At the hybrid DFT (HSE06) level, the V(Zn)^0 defect in ordered Mg0.5Zn0.5S [P-4m2] (under +1.5% of biaxial strain in the (001) plane, 32-atom cell) shows a calculated largest Eg near the Fermi energy of 3.163 eV, a calculated highest occupied to lowest unoccupied eigenvalue gap of 0.000 eV, a M_tot per cell of 2 μ_B and a max. atomic spin moment ms of 0.257 μ_B.
At the DFT (r2SCAN) level, the V(Pd)^0 defect (site 2 of 5) in Mo-Pd-Au compound MoPd12Au3 [P4/mmm] (32-atom cell) shows a mean outward NN displacement Δr around the defect of -0.027 Å and a maximum atomic displacement in the host lattice of 0.043 Å.
According to DFT (r2SCAN), the (10-10) surface of Ti2Ge (titanium germanide) [P-62m] (6.0 Å film) has a calculated Eg of 0.00 eV.
At the hybrid DFT (HSE06) level, the (001) surface of Sn2Se3 (tin sesquiselenide) [Pnma] (7.1 Å film) shows a calculated Eg (direct) of 1.430 eV.
According to mBEEF, the O(i)^0 defect in Si6CGe5 [C222] (24-atom cell, from the pure elements) (remark: doubtful: it includes the strain energy of another functional's geometry) has an energy of formation of -2.28 eV.
According to PET-MAD-S 1.6+D3(BJ) (machine-learned potential), ReSTe [P-1] has a bulk modulus K of 48 GPa.
At the MACE-MPA-0 (machine-learned potential) level, the (010) surface of SnGe4Si [Cm] (8.2 Å film, hydrogen-capped) shows an E_surf with the bulk solid and H2 molecules as reference states of 0.279 J/m^2.
At the r2SCAN+SOC level, the (010) surface of Ga4N3As [Cm] (8.4 Å film) shows a calculated Eg of 0.87 eV.
At the rev-vdW-DF2 level, the (010) surface of MoAs2 (molybdenum diarsenide) [C2/m] (9.8 Å film) shows a work function Φ of 4.84 eV.
At the DFT (r2SCAN) level, La2YScO6 (lanthanum yttrium scandium oxide) [P2_1/c] shows a cell length a of 5.777 Å, a lattice parameter b of 5.960 Å, a lattice constant c of 10.10 Å, a theoretical density of 5.890 g/cm3, a nearest-neighbor distance averaged over all atoms of 2.186 Å and a conventional unit-cell parameter β of 124.6 deg.
At the DFT (PBEsol) level, the F(O) defect in Rb7Au5O2 (rubidium gold oxide) [Immm] (1 in 4) (remark: doubtful: the cells may differ in a second way, such as a distortion that only some of them made, so their differences needn't come from the stated change) shows a cell length a of 5.561 Å, a lattice parameter b of 9.416 Å, a lattice constant c of 16.44 Å and a relative change in volume per atom of -0.529 %.
According to r2SCAN+rVV10, CaFePC [P4/nmm] has a N(E) within ~0.4 eV of EF of 0.417 states/eV per atom, a spin polarization around the Fermi energy of -36.89 % and a max. atomic spin moment ms of 1.962 μ_B.
At the hybrid DFT (HSE06) level, Ta substituting for Sn in ilmenite-type ZnSnO3 [R-3] (7.14% Ta) shows a calculated largest Eg near the Fermi energy of 3.338 eV and a calculated highest occupied to lowest unoccupied eigenvalue gap of 0.000 eV. Experimentally, undoped ZnSnO3 (R-3) has a band gap of 3.7 eV (powder, optical absorption).
At the hybrid DFT (HSE06) level, the (110) surface of Mg-Ag-Cu compound Mg3AgCu2 [P4/mmm] (8.8 Å film) shows a calculated Eg of 0.00 eV.
According to PET-OMat-S (machine-learned potential), Mg3ScRu2Ir2Zn4 [Cm] has a G_VRH of 45.87 GPa, a Hill-averaged Young's modulus of 122.0 GPa, a highest Γ-point phonon frequency of the simulation cell of 323.0 cm^-1, a mixing energy relative to Mg2RuIrZn2 and Sc2RuIrZn2 in the Amm2 structure of -18.43 meV/atom, a Poisson's ratio (Voigt–Reuss–Hill average) of 0.330 and a polycrystalline longitudinal elastic wave velocity vl of 4.552 km/s.
According to DFT (PBEsol), In2Al5As6Sb [R3m] has a G_VRH of 30.69 GPa, a Hill-averaged Young's modulus of 78.89 GPa, a single-crystal elastic constant C11 of 105.5 GPa, a single-crystal elastic constant C12 of 40.15 GPa and a single-crystal elastic constant C13 of 34.98 GPa.
At the DFT (PBEsol) level, the (101) surface of V-Co-Al compound VCo4Al5 [P4/mmm] (11.0 Å film) shows a N(E) within ~0.2 eV of EF of 0.696 states/eV per atom, a spin polarization around the Fermi energy of -18.69 % and a max. atomic spin moment ms of 1.394 μ_B.
According to DFT (r2SCAN), the O(i)^0 defect in Sr3Ca2Sb3 (strontium calcium antimonide) [P6_3/mcm] (32-atom cell) has a maximum atomic displacement in the host lattice of 0.322 Å.
At the DFT (PBEsol) level, the (100) surface of Cs2SnCl4Br2 [I4/mmm] (11.3 Å film) shows an electron affinity of 4.72 eV.
According to PET-OMat-S (machine-learned potential), the (11-20) surface of Pt-Ag-Cu-Al compound PtAgCu5Al [R3m] (6.2 Å film) has a surface energy per unit area of 1.28 J/m^2.
According to DFT (r2SCAN), the (110) surface of Cs2GeBr6 [Fm-3m] (7.5 Å film) has a surface energy per unit area of 0.12 J/m^2.
At the r2SCAN+D3(BJ)-ATM level, Nb substituting for Cu in chalcopyrite CuAlSe2 [I-42d] (1 in 10) shows a M_tot per cell of 4 μ_B and a max. atomic spin moment ms of 2.226 μ_B.
According to DFT-LDA, the V(Tl)^0 defect (site 2 of 2) in ScTl2InBr6 (scandium thallium indium bromide) [R3] (30-atom cell) (remark: doubtful: the moment doesn't fit the electron count, so bands are partly filled on this k-mesh) has a calculated largest Eg near the Fermi energy of 1.697 eV and a calculated highest occupied to lowest unoccupied eigenvalue gap of 0.000 eV.
According to DFT (r2SCAN), the Rh-Pd-Bi compound RhPdBi4 [P4/mmm] has an E_f of -0.18 eV atom⁻¹.